FeNi2 (C2/m) / r²SCAN / saturation magnetization: 1.54 T / spin polarization at E$_F$: -64 %; vs experimental value: FeNi2 (alloy, Fm-3m): saturation moment per atom = 1.444 μB (2 K, SQUID)
Gd2V2O7 (C2) / r2SCAN+U / saturation magnetization: 0.14 T
Fe$_2$NiGa (I4/mmm) / r²SCAN / saturation magnetization: 1.36 T / spin polarization at E$_F$: -69 %; vs experimental value: Fe2NiGa (inverse Heusler, Hg2CuTi type, F-43m): saturation moment per atom = 1.222 μB (SQUID magnetometry)
SrCoPuO$_5$ (C2/c) / r2SCAN+U / saturation magnetization: 0.48 T
Na$_2$PdIrF$_8$ (P$\bar{1}$) / r²SCAN / saturation magnetization: 0.070 T
Sc$_4$CoAg$_3$ (P4/mmm) / r²SCAN / saturation magnetization: 0.052 T / spin polarization at E$_F$: 0.0 %
Eu3O(OH)4 (P-3m1) / r2SCAN+rVV10 / saturation magnetization: 1.58 T / spin polarization at E$_F$: 95 %
Rb$_2$Np$_2$PuTe$_6$ (C2/m) / r2SCAN+rVV10 / saturation magnetization: 0.31 T / spin polarization at E$_F$: 100 %